Computed values

Formula & Space group & Case & Functional & Result & experiment \\
\hline
rocksalt cadmium telluride & - & spin-restricted & r2SCAN & V/N 28.1 Å^3/atom & CdTe (F-43m): volume 34.01 Å³/atom (diffraction) \\
RbCu$_2$I$_3$ & #63 & - & HSE06 & calculated smallest direct band-gap energy E$_g$,dir 3.60 eV & - \\